DFT results

According to hybrid DFT (HSE06), K4SSe (R-3m, No. 166) has a theoretical band gap of 3.07 eV.

At the vdW-DF-cx level, GeS4Zn2 (I-42m, No. 121) shows a theoretical band gap of 2.42 eV.

According to DFT (r2SCAN), Mg3Se4Zn (I-42m, No. 121) has a theoretical band gap of 2.92 eV.

At the vdW-DF-cx level, AlB2-type B2Ta (P6/mmm, No. 191) shows a theoretical band gap of 0.00 eV. In the lab, it shows a band gap of 0 eV (metallic, no gap).

At the PBEsol+SOC level, M'-GdO4Ta shows a theoretical band gap of 3.28 eV.

According to r2SCAN+SOC, Al5CuLa (P4/mmm, No. 123) has a theoretical band gap of 0.00 eV.

At the mBEEF level, Br2Hg (P3m1, No. 156) shows a theoretical band gap of 2.13 eV. Experiment gives Br2Hg (Cmc21) a band gap of 3.5 eV (end member of Hg(Br,I)2 series).

According to TPSS, Mo6AlSi (Pm-3) has a theoretical band gap of 0.00 eV.

According to DD-r2SCANH, AuCs5OSSe (P4mm, No. 99) has a theoretical band gap of 3.85 eV.

At the HSE12 level, SeSn (P63mc, No. 186) shows a theoretical band gap of 0.41 eV. In experiments on SeSn (orthorhombic distorted rocksalt), the band gap is 0.9 eV.

At the HISS+SOC level, RaTe (Fm-3m) shows a theoretical band gap of 2.45 eV.

At the DFT (r2SCAN) level, GaAl6BN8 (F-43m) (at 1.5 GPa) shows a theoretical band gap of 3.83 eV.

At the hybrid DFT (HSE06) level, AgBaSn (P4/nmm, No. 129) shows a theoretical band gap of 0.00 eV.

At the DFT (PBEsol) level, TeZn shows a theoretical band gap of 1.24 eV. Experiment gives TeZn (F-43m) a band gap of 2.25 eV (zinc blende).

At the HISS level, Mg2Hg2S3Se (R3m) (-1% biaxial strain in the (11-20) plane) shows a theoretical band gap of 1.49 eV.

According to DFT (PBEsol), AgInMn2Te4 (I-42m, No. 121) ((001) plane strained biaxially by +1.5%, remaining dimensions unchanged) has a theoretical band gap of 0.87 eV.

At the r2SCAN-L level, BaHNSr (R3m, No. 160) shows a theoretical band gap of 1.76 eV.

According to HISS, VZn3 (Fm-3m) has a theoretical band gap of 0.00 eV.

According to hybrid DFT (HSE06), InSb2Sn (Cmmm, No. 65) (in the unit cell of AuSnSb2) has a theoretical band gap of 0.00 eV.

At the DFT (PBEsol) level, LaLuO7Si2 (C2, No. 5) shows a theoretical band gap of 4.66 eV.

According to hybrid DFT (HSE06), zinc-blende SiGe (F-43m) (-1.2% biaxial strain in the (110) plane) has a theoretical band gap of 1.00 eV. Measurements on Si0.5Ge0.5 (alloy, amorphous) find an optical gap of 1.43 eV (film, hydrogenated a-Si,Ge:H, about 50 at.% Ge, magnetron sputtered, Tauc plot).

According to hybrid DFT (HSE06), BPt (P63/mmc, No. 194) has a theoretical band gap of 0.00 eV.

According to DFT (PBEsol), CHf2InTi (P4/mmm, No. 123) has a theoretical band gap of 0.00 eV.

According to evGW0@r2SCAN, defect chalcopyrite CdAl2Se4 (I-4) (on the lattice of MgAl2Se4) has a theoretical band gap of 3.70 eV. Experimentally, unstrained CdAl2Se4 (I-4) has a band gap of 3.08 eV (13 K, optical energy gap).